{"compound": "GeSi4C2", "space_group": "R3m", "method": "r²SCAN+D3(BJ)-ATM", "DOS within ~0.4 eV of EF [states/eV per atom]": 0.157}
{"compound": "intermetallic CuNiAl12", "space_group": "R-3", "method": "TM", "DOS within ~0.4 eV of EF [states/eV per atom]": 0.399}
{"compound": "AlB2-type MnB2", "system": "sheared by +3.38% between the [1-100] and [0001] axes", "method": "OFR2", "DOS within ~0.4 eV of EF [states/eV per atom]": 0.211, "max. atomic spin moment ms [Bohr magnetons]": 2.644, "measured": "unstrained MnB2 (P6/mmm): ordered moment = 2.6 μB (for Mn, by neutron diffraction)"}
{"compound": "ordered Ni5Se0.5S3.5", "space_group": "P1", "method": "DFT-PBEsol", "DOS within ~0.4 eV of EF [states/eV per atom]": 0.565}
{"compound": "ordered HfSe1.8Te0.2", "space_group": "P3m1", "system": "-2% (0001) biaxial strain", "method": "r²SCAN+D3(BJ)", "DOS within ~0.4 eV of EF [states/eV per atom]": 0.139, "energy difference ΔE with respect to the unstrained lattice [meV atom⁻¹]": 9.728, "avg. in-plane stress (+ = tension) [GPa]": -2.954}
{"compound": "cadmium copper oxide CdCu7O8", "space_group": "P3m1", "system": "-1.5% (0001) biaxial strain", "method": "DFT (LDA)", "DOS within ~0.4 eV of EF [states/eV per atom]": 0.978}
{"compound": "scandium arsenide Sc3As4", "space_group": "I-43d", "method": "DFT-r2SCAN", "DOS within ~0.4 eV of EF [states/eV per atom]": 0.620}
{"compound": "TiW2CrN4", "space_group": "P3m1", "system": "-1.2% biaxial strain in the (0001) plane", "method": "DFT-PBEsol", "DOS within ~0.4 eV of EF [states/eV per atom]": 0.490, "energy difference ΔE with respect to the unstrained lattice [meV atom⁻¹]": 6.796, "avg. in-plane stress (+ = tension) [GPa]": -9.760}
{"compound": "Ga2Sn4BiAs", "space_group": "Aem2", "system": "+3.6% biaxial strain in the (001) plane", "method": "r²SCAN+SOC", "DOS within ~0.4 eV of EF [states/eV per atom]": 0.141}
{"compound": "copper sulfide Cu4S", "space_group": "P-421c", "method": "DFT-PBEsol", "DOS within ~0.4 eV of EF [states/eV per atom]": 0.231, "ω_max(Γ) of the simulation cell [cm⁻¹]": 298.1}
{"compound": "zirconium cobalt germanide ZrCo2Ge3", "space_group": "I4/mmm", "system": "-1% (001) biaxial strain", "method": "DFT-r2SCAN", "DOS within ~0.4 eV of EF [states/eV per atom]": 0.566, "energy difference ΔE with respect to the unstrained lattice [meV atom⁻¹]": 2.641, "avg. in-plane stress (+ = tension) [GPa]": -2.532}
{"compound": "Ta2Nb4As3Bi3", "space_group": "Cm", "system": "-3% (100) biaxial strain", "method": "DFT-PBEsol", "DOS within ~0.4 eV of EF [states/eV per atom]": 0.418, "energy difference ΔE with respect to the unstrained lattice [meV atom⁻¹]": 28.44, "avg. in-plane stress (+ = tension) [GPa]": -7.655}
{"compound": "TiSn3S2Se4Te2", "space_group": "P3m1", "system": "on the lattice of TiMo3S2Se4Te2", "method": "DFT (LDA)", "DOS within ~0.4 eV of EF [states/eV per atom]": 0.625}
{"compound": "ordered Hf0.25Ti0.25Zr0.5TaGe", "space_group": "P4mm", "system": "uniaxial strain ε = +1% along [100]", "method": "DFT-PBEsol", "DOS within ~0.4 eV of EF [states/eV per atom]": 0.530, "energy difference ΔE with respect to the unstrained lattice [meV atom⁻¹]": 0.385, "σ (uniaxial, tension positive) [GPa]": 0.607}
{"compound": "intermetallic W4Cr9", "space_group": "R-3m", "system": "-2.4% (0001) biaxial strain", "method": "SG4", "DOS within ~0.4 eV of EF [states/eV per atom]": 1.091}
{"compound": "silver manganese vanadium sulfide Ag3Mn3VS8", "space_group": "R-3m", "system": "at the lattice parameters of Ag3Mn3VSe8", "method": "HLE17", "DOS within ~0.4 eV of EF [states/eV per atom]": 0.429, "electron spin polarization in an energy window around EF [%]": 98.34, "max. atomic spin moment ms [Bohr magnetons]": 4.195}